First-principles data

At the DFT-r2SCAN level, Zn2WO4 (space group C2/c) shows an E_form of -1.8 eV/atom. At the DFT-PBEsol level, the (110) surface of WMo2Cr (space group P4/mmm) (8.7 Å film) shows a N(E) within ~0.2 eV of E_F of 0.976 states/eV per atom. At the DFT (LDA) level, Ni_Pd^{0} in cubic Pd2NiZn (space group No. 225) (32-atom cell, from the pure elements) (remark: doubtful: it includes the strain energy of another functional's geometry) shows a formation energy E_f of 0.8 eV. According to DFT-PBEsol, a (11-20) slab of hexagonal KCrO2 (potassium chromite) (space group No. 194) (7.6 Å film) (remark: not the ground state) has a largest atomic spin magnetic moment of 2.534 μ_B. According to DFT-r2SCAN, the (101) surface of Nb5Se4 (space group I4/m) (9.7 Å film) has a work function Φ of 3.8 eV. According to DFT-HSE06, a vanadium substitutional on Mo in orthorhombic MoNiP (space group No. 62) (1 in 8) has a N(E) within ~0.4 eV of E_F of 0.397 states/eV per atom, a spin polarization near the Fermi level of 5.85 %, a total spin moment per cell of 4.881 μ_B and a largest atomic spin magnetic moment of 1.750 μ_B. According to optPBE-vdW, Co_Pt in tetragonal Nb2PtSi2 (space group No. 127) (1 in 6) has a N(E) within ~0.4 eV of E_F of 0.569 states/eV per atom. According to PBEsol+U, Ni_Zn in tetragonal ZnTa2O6 (zinc tantalate) (space group No. 136) (1 in 4) has a total spin moment per cell of 1.999 μ_B and a largest atomic spin magnetic moment of 1.770 μ_B. At the DFT-PBEsol level, a (101) slab of ThCr2Si2-type NdCo2P2 (7.1 Å film) shows a calculated band gap E_g of 0.0 eV. At the DFT-PBEsol level, orthorhombic Fe4PdNi5 (space group No. 47) (remark: without LO-TO splitting) shows a highest-frequency Γ mode without LO–TO splitting of 294 cm^-1. According to PET-OMat-S (machine-learned potential), trigonal ScAg3Zn8 (space group No. 156) has a VRH shear modulus G of 28.70 GPa, a Young's modulus (Voigt–Reuss–Hill average) of 76.82 GPa, a highest Γ-point phonon frequency of the simulation cell of 282.0 cm^-1, a mixing energy relative to ScZn2 and AgZn2 in the P63/mmc structure of -17.24 meV/atom, a Poisson's ratio ν_H in the Hill approximation of 0.339 and a longitudinal wave velocity of the polycrystalline aggregate of 3.915 km/s. At the AM05 level, orthorhombic ScPd5Ge2 (space group No. 71) shows a N(E) within ~0.4 eV of E_F of 0.456 states/eV per atom. At the DFT-r2SCAN level, Ga_Zn (site 2 of 2) in tetragonal MgRh5Zn4 (space group No. 123) (1 in 16) shows an energy of substitution of -1.0 eV. At the SevenNet-0 (machine-learned potential) level, Ta_Ti^{0} in tetragonal Ti2TaSn (space group No. 123) (32-atom cell, from the pure elements) shows a formation energy E_f of 0.5 eV. At the DFT-HSE06 level, orthorhombic CaPd2Sb (space group No. 62) shows a N(E) within ~0.4 eV of E_F of 0.223 states/eV per atom. At the DFT-PBEsol level, Te_Se^{0} in tetragonal Cd3Se2Te (space group No. 119) (30-atom cell) shows a calculated largest E_g near the Fermi energy of 0.449 eV and a calculated highest occupied to lowest unoccupied eigenvalue gap of 0.449 eV. At the DFT-PBEsol level, Vac_Zr^{0} (site 2 of 2) in hexagonal CaZr3N4 (space group No. 194) (48-atom cell, from the pure elements) shows a formation energy E_f of 5.3 eV. At the DFT-r2SCAN level, Ta2RhNi8 (space group P-1) shows a calculated band gap E_g of 0.0 eV. According to r2SCAN+rVV10, Al_Ni in orthorhombic NiBiTe (space group No. 31) (1 in 8) has a N(E) within ~0.4 eV of E_F of 0.459 states/eV per atom. According to DFT-r2SCAN, H_i^{0} in tetragonal ScBiSe (space group No. 129) (24-atom cell) has a largest host-atom relaxation distance of 0.193 angstrom. At the DFT-PBEsol level, monoclinic HfSc2Ru4In (space group No. 12) shows a V/N of 16 A^3/atom. According to HSE12s, monoclinic Ti2BiSb (space group No. 4) has a N(E) within ~0.4 eV of E_F of 0.461 states/eV per atom and a mixing energy relative to TiBi and TiSb in the P213 structure of 6.700 meV/atom. At the evGW0@r2SCAN level, Hg substituting for Tl in TlBr (space group P63/mmc) (1 in 18) (remark: doubtful) shows a calculated largest E_g near the Fermi energy of 1.631 eV. Experimentally, undoped TlBr (Pm-3m) has a band gap of 2.68 eV. According to r2SCAN+rVV10, an isolated sheet of trigonal Mg2MnI6 (space group No. 162) (2 layers) has a mean distance to the closest neighbouring atom of 2.909 angstrom, a separation of the outermost nuclei along the surface normal of 10.22 angstrom and an average layer-to-layer distance of 6.884 angstrom. According to optB88-vdW, Ni_Zn in monoclinic LaZnC (space group No. 12) (1 in 8) has a N(E) within ~0.4 eV of E_F of 0.705 states/eV per atom. At the TPSSh level, a neutral Bi vacancy in Cs2AuBi (space group Cmcm) (32-atom cell) shows a calculated largest E_g near the Fermi energy of 0.940 eV and a largest atomic spin magnetic moment of 0.028 μ_B. According to DFT-r2SCAN, Rb4AuBr2Cl (space group P2/m) has an average distance from Rb to its 6 nearest neighbors of 3.430 angstrom. At the PBEsol+DMFT level, trigonal Fe5Co (space group No. 164) shows a maximum long-time d-shell magnetic moment in the paramagnetic phase of 1.937 μ_B and a largest instantaneous d-shell magnetic moment of 2.414 μ_B. According to DFT-HSE06, Al_Si (site 1 of 4) in orthorhombic Ge5Si4C (space group No. 44) (1 in 20) has a N(E) within ~0.4 eV of E_F of 0.082 states/eV per atom. According to DFT-r2SCAN, Zr_Sc in trigonal YSc2N3 (space group No. 164) (1 in 8) has a N(E) within ~0.4 eV of E_F of 0.091 states/eV per atom. According to BEEF-vdW, the (100) surface of ZrTi4Ir (space group C2/m) (16.1 Å film) has a N(E) within ~0.2 eV of E_F of 1.277 states/eV per atom. According to DFT-PBEsol, rhombohedral Mg4Ag3Ge (space group No. 166) has a N(E) within ~0.2 eV of E_F of 0.296 states/eV per atom, a VRH shear modulus G of 21.95 GPa, a Young's modulus (Voigt–Reuss–Hill average) of 59.45 GPa, an elastic stiffness coefficient c11 of 114.4 GPa, an elastic stiffness coefficient c12 of 54.22 GPa and an elastic stiffness coefficient c13 of 38.52 GPa.